Simulation summary

Ba2RuRhSi2 in P-4m2 by AM05+SOC (remark: doubtful: it includes the strain energy of another functional's geometry) → formation energy -0.67 eV/atom
CuInTe2 in I-42d by DFT (PBEsol) → formation energy -0.22 eV/atom; vs measured: formation enthalpy -107.1 kJ/mol, or -0.2775 eV/atom
ordered Zr2Si0.5Ge0.5 in No. 74 by r2SCAN meta-GGA → formation energy -0.73 eV/atom
ordered Ta0.5Nb0.5Co3 in No. 123 by MACE-MPA-0 (machine-learned potential) → formation energy -0.20 eV/atom
ZrTiNSe in No. 187 by DFT-LDA (remark: doubtful: it includes the strain energy of another functional's geometry) → formation energy -1.75 eV/atom
GaSb in R-3m by r2SCAN meta-GGA → formation energy -0.15 eV/atom; vs measured: GaSb (F-43m): formation enthalpy -41.9 kJ/mol
ordered In0.5Ga0.5Bi in No. 25 by PET-MAD-S 1.6 (machine-learned potential) → formation energy 0.09 eV/atom
FeCo2In2Ga2 in No. 69 by r2SCAN meta-GGA (remark: doubtful) → formation energy 0.08 eV/atom